DFT results

compound; space group; case; theory; remark; result; observed
tetragonal Nb3Be2; P4/mbm; -; r²SCAN with spin–orbit coupling + Boltzmann transport; "the same calculation in r2SCAN missed its lab check; the mean free path is too short for Boltzmann transport to be reliable"; "ρa(295 K), phonon-limited 49.9 μΩ·cm; ρph along the c axis at 295 K 29.4 μΩ·cm; direction-averaged phonon-limited resistivity at 295 K 40.5 μΩ·cm"; -
gas-phase dissociative ionization e⁻ + InMe2Et → InMeEt + CH3⁺ + 2 e⁻; -; -; r²SCAN-D4//ωB97X-D3(BJ); not checked against measurements; thermodynamic energy threshold E_thr at 0 K 12.54 eV; -
polar orthorhombic ZrO2 (space group Pca2_1) with 12.5% of the cations replaced by Al and 12.5% by Nb; -; stress-free, single Zr24Al4Nb4O64 special quasirandom structure, lowest-barrier path found without constraints for polarization reversal in 32 formula units; GGA-PBEsol; not checked against measurements; energy barrier for polarization reversal 7.2 meV per formula unit; -
HCN* → CN* + H* on Hf/N-terminated HfN(100); -; -; RPBE//rev-vdW-DF2; -; energy of the activated complex relative to the reactant in the gas phase -0.43 eV; -
HfO2:Si (6.25 cat%) in the monoclinic P21/c phase; -; polar-phase (111) in-plane lattice, ε∥ = +1%, this phase in its lowest-energy epitaxial orientation, single quasirandom Hf30Si2O64 supercell; r²SCAN+rVV10; the monoclinic phase is strongly distorted; "average Bader charge per Si atom 3.31 e; average Bader charge per Hf atom 2.73 e; average Bader charge per O atom -1.38 e"; -
amorphous InGaZnO4 quenched at 270 K/ps; -; "Zn atom (bonded to 5 O; 2.32 Å from the defect) at interstitial H (charge -1; as H on metal; nearest metals Ga at 1.6 Å, Zn at 2.3 Å, Zn at 2.5 Å, In at 3.1 Å and Ga at 3.1 Å)"; r²SCAN; "such values missed their lab check; a learned potential made the glass; usually not the lowest form at this charge; the sign means little, as η is near 1"; "⁶⁷Zn NQCC (C_Q) 23.8 MHz; electric-field-gradient (EFG) asymmetry η 0.96"; -
bare Pt(111) versus methylated amorphous SiO2 (a model of SiOCH), with 2.8 Si-CH3 and 1.4 OH per nm²; -; initial uptake of tricarbonyl(2,3-dimethylbutadiene)ruthenium with no inhibitor, precursor pressure of 10 Pa; transition-state theory on r²SCAN+rVV10 (no better than guessing on published processes); "this method missed its lab check on sticking probabilities; first steps on ideal surfaces, not a film's selectivity; one patch of a glass that a learned potential made; the limits are for a further step that takes 1 s or no time; the slab may have a lower form; this approach missed its lab check on selectivity; uptake on Pt(111) may be too high; uptake on SiOCH may be too low"; "log10 uptake-rate ratio, Pt(111) over SiOCH, at 250 °C (lower bound) 12.0; log10 uptake-rate ratio, Pt(111) over SiOCH, at 350 °C (lower bound) 11.1; upper bound for the uptake rate on Pt(111) relative to that on SiOCH, as log10, at 250 °C 13.6; upper bound for the uptake rate on Pt(111) relative to that on SiOCH, as log10, at 350 °C 13.7"; -
solution equilibrium C2HF3O2 ⇄ C2F3O2⁻ + H⁺ (solvent: water); -; ligand, in any protonation state: trifluoroacetate; DLPNO-CCSD(T)/CBS//B3LYP-D4 plus ωB97M-V/SMD solvation with no outer waters and a literature proton hydration energy; "the same calculation in ωB97M-V/SMD missed its lab check; the method's mean absolute error on like measurements is 3.2 log units"; dissociation constant (pKa, 25 °C) -0.6; -
hydroxyl-covered (0001) face of alpha-Al2O3 with 15.3 bridged OH groups/nm²; -; "band of the bend of CH bonded to two C and Hf (mixed with the C-C stretch of CH bonded to two C and Hf; the highest in wavenumber of 8 such; one mode per cell) at the reacting site after the step O-H* + Hf(MeCp)2Me(OMe) → O-Hf(MeCp)2(OMe)* + CH4, cell area 1.4 nm²"; rev-vdW-DF2; "not checked against measurements; the product may have lower forms"; absolute IR intensity A per cell (E-field perpendicular to the surface) 0.0 km/mol; -
Si-N bond breaking by H2O (H3PO4-assisted, aqueous, Si3N4 cluster model Si(NHSiH3)3-NH2); -; extra explicit waters: 3, etchant: 1 M, mechanism: associative; r²SCAN-D4/SMD//B3LYP-D4; this method missed its lab check; "relative Gibbs energy of the pre-reactive complex (25 °C, separated reactants as zero) -11.8 kJ mol⁻¹; first transition-state free energy referenced to the reactants at infinite separation (silicon–oxygen bond formation, 25 °C) 26.3 kJ mol⁻¹; free energy of intermediate 1 (adduct) at 25 °C with respect to the separated reactants -21.1 kJ mol⁻¹; TS2 free energy vs. free reactants (2 H transfers, 25 °C) -2.8 kJ mol⁻¹; G_rel of intermediate 2 (adduct, 25 °C, reference: reactants at infinite separation) -29.4 kJ mol⁻¹; free-energy change at 25 °C on going from the isolated reactants to the third transition state (formation of the Si-O bond) 19.1 kJ mol⁻¹"; -
a free-standing (101) film of 8 cation layers cut from polar orthorhombic (Pca21) Hf0.5Zr0.5O2; -; polar axis c, Hf and Zr in alternate planes, with 1 × (O replaced by N on the positive face and O replaced by F on the negative face) per 37 Å² cell; r²SCAN+rVV10; not checked against measurements; "mean metal–ligand bond distance ⟨d⟩ in metal layer 7 numbered from the positive polar face 2.136 angstrom; mean metal–ligand bond distance ⟨d⟩ in metal layer 8 numbered from the positive polar face 2.055 angstrom"; -
an O vacancy with added NH near the interface of HfO2/SiO2 on Si0.75Ge0.25(001) strained to Si; -; 0.1 Å into the amorphous SiO2 from interface 1, the upper (001) face of Si0.75Ge0.25 against SiO2; HISS; "one site in one model; not checked against measurements"; "NH binding energy (positive = bound) vs. the free radical, charge state 0 before and after 5.42 eV; binding energy (positive if bound) relative to a free NH radical (Fermi level at the VBM of Si0.75Ge0.25) 5.42 eV; binding energy (positive if bound) relative to a free NH radical (Fermi level at mid-gap of Si0.75Ge0.25) 5.42 eV; binding energy (positive if bound) relative to a free NH radical (Fermi level at the CBM of Si0.75Ge0.25) 5.42 eV"; -
gaseous SbF2; -; name: antimony difluoride; binary-encounter-Bethe (BEB) theory on Hartree-Fock orbitals with an ωB97M-V threshold; not checked against measurements; "peak electron-impact TICS 5.52 Å²; electron energy at which the ionization cross section peaks 89 eV"; -
reaction Si(OSiH3)F2-OSiH3 + CH3COOH (aq, Si-O cleavage, SiO2 cluster model); -; extra explicit waters: 3, etchant: 1 M, mechanism: associative; r²SCAN-D4/SMD//B3LYP-D4; this method missed its lab check; "ΔG‡(25 °C, largest rise from reactants or any earlier minimum) 77.9 kJ mol⁻¹; log10 of the per-bond transition state theory rate in s⁻¹ at 25 °C in 1 M etchant -0.9"; -
aqueous half-reaction [Cr(OH)2(H2O)4]⁺ + e⁻ ⇌ [Cr(OH)2(H2O)3] + H2O; -; -; ωB97M-V/SMD//B3LYP-D4 with no outer waters and a literature proton hydration energy; "this method missed its lab check; the method's mean absolute error on like measurements is 0.49 V"; standard electrode potential vs SHE -0.66 V; -
Cu3Au-type Pt3In; -; DFT-r2SCAN optimised crystal structure; PBEsol + Boltzmann transport with a constant mean free path; the same calculation in r2SCAN missed its lab check; "apparent carrier concentration from the magnitude of the mean Hall coefficient at 295 K 2.68 ×10²² cm⁻³; Hall mobility at 295 K divided by the mean free path in nm 2.41 cm²/Vs"; -
bond scission of adsorbed SiH2OCH3 that gives CH3O* and SiH2* on the Si-terminated (10-12) surface of TaSi2; -; -; harmonic transition-state theory on optB88-vdW//rev-vdW-DF2; "the same calculation in rev-vdW-DF2 missed its lab check on barriers; the surface itself rearranges"; "log10 of the forward rate coefficient in s⁻¹ at 200 °C 10.3; log10 of the forward rate coefficient in s⁻¹ at 300 °C 10.8; log10 of the forward rate coefficient in s⁻¹ at 400 °C 11.1"; -
gas-phase dissociative ionization e⁻ + Cu(acac)(NH3) → Cu(acac)⁺ + NH3 + 2 e⁻; -; acac: acetylacetonato; r²SCAN-D4//ωB97X-D3(BJ); "not checked against measurements; the double hybrid and the other functionals disagree"; thermodynamic energy threshold E_thr at 0 K 8.57 eV; -
GaN; -; nitrogen–hydrogen defect pair (N_i–H_i), charge +1, spin 1/2, about C1 symmetry, nucleus: Ga with 4 N at 1.91 to 1.92 Å, 1.91 Å from the atom with the most spin; r²SCAN on HSE06 geometries; "the isotropic part lacks core polarization; in a test radical the isotropic part was over 25% off the all-electron value"; "A_iso(⁶⁹Ga) -69.1 MHz; anisotropic part (A∥ − a_iso)/2 of the ⁶⁹Ga hyperfine interaction -2.21 MHz"; -
orthorhombic TiNi2Cu; Pmmn; a < b setting; GGA-PBEsol; -; "unit cell dimension a 4.1719 angstrom; lattice constant b 5.1103 angstrom; c-axis length 4.3721 angstrom"; a = 5.067, b = 4.216, c = 4.495 Å (on the paper's own axes)
charge-compensated Gd/Ce co-doped polar orthorhombic ZrO2 (Pca2_1) with Gd on 6.25% and Ce on 3.12% of cation sites and vacancies on 1.56% of O sites; -; stress-free boundary conditions, one quasirandom Zr29Gd2CeO63 simulation cell, whole-cell polarization switching that swaps polar and spacer layers; HSE06 on r²SCAN+rVV10 geometries; not checked against measurements; energy barrier for polarization reversal 30.2 meV per formula unit; -
alpha-quartz SiO2; P3221; B on Si's site next to C on Si's site, in its lowest form at each charge; DD-r²SCAN; "the pair may not be bound; not checked against measurements"; "relaxation volume in charge state -1 with the Fermi level at the valence band maximum -47.4 Å3; relaxation volume in charge state -1 with the Fermi level at the conduction band minimum -68.1 Å3; linear strain dependence of the formation energy under in-plane biaxial tension on (001), defect charge -1, Fermi level pinned at the valence band edge 175 meV/%; strain derivative of the defect formation energy for uniaxial stress along [100] (tensile strain positive), charge state -1, EF at the VBM, minimum over defect orientations 46 meV/%; maximum strain derivative of the defect formation energy over orientations, uniaxial tension along [100], charge state -1, Fermi level at the VBM 108 meV/%"; -
aqueous ligand substitution [Hf(OH)4(H2O)2] + H2O2 → [Hf(HO2)(OH)3(H2O)2] + H2O; -; ligand, in any protonation state: peroxide; ωB97M-V/SMD//B3LYP-D4 with no outer waters; not checked against measurements, and ωB97M-V/SMD's mean absolute error on binding constants is 8.1 log units; "log K value for the reaction at 25 °C 0.3; standard reaction free energy ΔG° at 25 °C -1.7 kJ mol⁻¹"; -
vitreous Si2N2O; -; reaction Si-O + NH3 → Si-NH2 + H-O of one molecule with one Si-O bond, one bond chosen as representative, 1.61 Å long, coordination 1 O + 3 N at the attacked Si and 2 Si at the leaving O, angle at that O 163°; r²SCAN on r²SCAN+rVV10 geometries; "not checked against measurements; a learned potential made the glass; other bonds change too"; energy of the pre-reaction complex relative to the gas-phase molecule and the bare glass -0.39 eV; -
Lu3Ir2Ge3; Cmcm; r2SCAN structure, axes a < b < c; r²SCAN + Boltzmann transport with a constant mean free path; not checked against measurements; "[ρ(B) − ρ(0)]/ρ(0) (orbital, B ⊥ J, mean of three axes, Bλ = 100 T nm) 1.4 %; [ρ(B) − ρ(0)]/ρ(0) (orbital, B ⊥ J, mean of three axes, Bλ = 1000 T nm) 39 %; ordinary (orbital) longitudinal magnetoresistance averaged over three axes at a field–mean-free-path product of 100 T nm 0.52 %; ordinary (orbital) longitudinal magnetoresistance averaged over three axes at a field–mean-free-path product of 1000 T nm 9.1 %"; -
wurtzite AlN with a proton bonded to N at its 180° (10-10) domain wall; -; zigzag inversion domain boundary (IDB*), charge state q = +1, one defect per 93 Å² of wall, planar wall motion; LDA on r²SCAN+rVV10 geometries; "not checked against measurements; the defect partly reverses its neighbours; uncorrected for its images' field, which can attract the wall"; "activation energy for the domain wall to step through the defect (easier direction) 2.325 eV; energy barrier for the DW to step through the point defect, hard direction of motion 3.028 eV; overall migration barrier of the domain wall past the defect in the easier direction 3.583 eV; ΔE_barrier for the DW to pass the defect, overall, harder direction 3.604 eV"; -
organosilicate glass (SiCOH) with one methyl group to each Si (modelled as Si22C22O33H66); -; reaction Si-O + HCl → Si-Cl + H-O of one molecule with one Si-O bond, at one 1.63 Å bond picked as typical, with the attacked Si bonded to 3 O and 1 C, and the leaving O to 2 Si at an angle of 145° to the bond; PBE0-D3(BJ) on r²SCAN+rVV10 geometries; "the same calculation in r2SCAN+rVV10 missed its lab check on reaction energies; the glass is a bond-switching model"; net reaction energy E_rxn (reference: molecule in vacuum and empty glass matrix, negative values favorable) 0.04 eV; -
anatase-type TiO2 with a clean exposed (101) plane; -; ordered monolayer of the carboxylic acid C9H18O2 (R-COOH → RCOO* + H*, R = octyl, H* on a surface anion), 2-molecule cell, 5.17 molecules/nm²; rev-vdW-DF2; -; "N_gauche in the tails 0 per cell; mean count of surface attachment bonds 1 per molecule; mean molecule–substrate oxygen–titanium bond distance 1.96 angstrom"; -
amorphous form of HfF4; -; reaction Hf* + F* + Sn(acac)2(g) → Hf(acac)* + SnF(acac)(g) at a top Hf atom (originally bonded to 6 F), 1.39 nm² surface cell; RPBE//r²SCAN+rVV10; "not checked against measurements; one site of one small amorphous model"; reaction energy ΔE for taking up the ligand -0.76 eV; -
orthorhombic HfO2; Pca21; hafnium-site aluminum, charge +1, spin 1, about C1 symmetry, nucleus: Al with 6 O at 1.92 to 2.02 Å, part of the defect, 1.96 Å from the atom with the most spin; HSE; "a lower, rearranged state exists; the electron may be partly the host's own; the isotropic part lacks core polarization"; "smallest-magnitude principal component of A(²⁷Al) -19.9 MHz; intermediate-magnitude principal value of the ²⁷Al hyperfine tensor -20.2 MHz; largest-magnitude principal value of the ²⁷Al hyperfine tensor -21.4 MHz"; -
wurtzite GaN co-doped with Zn (12.5% of cation sites) and Si (12.5% of cation sites); -; cell relaxed to zero stress, single Ga36Zn6Si6N48 SQS, all units switched together via the layered hexagonal phase; r²SCAN+rVV10; -; "average anion displacement during polarization switching, measured against the cations 1.270 angstrom; mean effective charge of an anion over its switching displacement -2.97 e"; -
unsupported AlN(110) film (NaCl structure, Fm-3m, 6 cation layers); -; bare surfaces; one-shot HSE06 on r²SCAN+rVV10 orbitals and geometries; "this method missed its lab check; the k-mesh can miss a band edge"; depth of the bulk valence band maximum below the average of the two surface vacuum levels 6.16 eV; -